DFT results

Hg₄PbSe₅(100) surface (No. 44), thickness t = 4.4 Å by PBEsol => electron affinity 3.93 eV
AgF (silver(I) fluoride) (No. 194), (10-10) face, thickness t = 10.6 Å by r2SCAN => surface energy 0.45 J/m2
AlGa₂PSb₂ (No. 1), arsenic-on-antimony substitution (AsSb) (site 4 of 4), 1/12 substitution by PBEsol => lattice constant a 4.153 Å, lattice constant b 8.304 Å, lattice constant c 9.279 Å, mean distance from the doped site to its 4 nearest neighbours 2.468 Å, change in volume per atom -1.287 %
TaCuAg₂Te₄ (No. 111) by PBEsol => mean electronic relative permittivity 8.261, long-wavelength refractive index (mean over directions) 2.874
double perovskite MoCaSr₂O₆ by HSE06 => theoretical widest gap near the Fermi level 3.786 eV, theoretical gap between filled and empty levels 3.786 eV; vs experiment: optical gap 2.7 eV (at room temperature, from the onset of optical absorption)
ordered PbSe₀.₈Te₀.₂(100) surface (No. 139), thickness t = 8.7 Å by HSE06 => mean distance to the nearest neighbour 2.894 Å, distance between the film's outermost nuclei 8.036 Å, shortest distance between two atoms 2.857 Å
ZnCo₂Ge(110) surface (No. 123), thickness t = 10.0 Å by r2SCAN => mean distance to the nearest neighbour 2.390 Å, distance between the film's outermost nuclei 8.554 Å, shortest distance between two atoms 2.294 Å
GaIn₃P₂Sb₂ (No. 160), silicon-on-gallium substitution (SiGa), 1/4 substitution by LDA => density of states within about 0.4 eV of the Fermi level 0.144 states/eV per atom
Ni₅Ir (No. 189) by r2SCAN => net magnetic moment 0.76 μB/atom
RhInF₆ (No. 148), ruthenium-on-rhodium substitution (RuRh), 1/4 substitution by HSE06 (remark: doubtful: it includes the strain energy of another functional's geometry) => substitution energy -0.16 eV
OsTlO3 (R-3) by SevenNet-l3i5 (machine-learned potential) => elastic constant C44 7.42 GPa, Poisson's ratio (Hill average) 0.321, longitudinal speed of sound in a polycrystal 2.458 km/s, transverse speed of sound in a polycrystal 1.262 km/s, elastic Debye temperature 160.0 K
IrMo₅V₆ (No. 71), neutral iridium-on-molybdenum antisite (Ir_{Mo}) (site 2 of 3), 24-atom simulation cell by rMS-RPBEl => density of states within about 0.4 eV of the Fermi level 0.566 states/eV per atom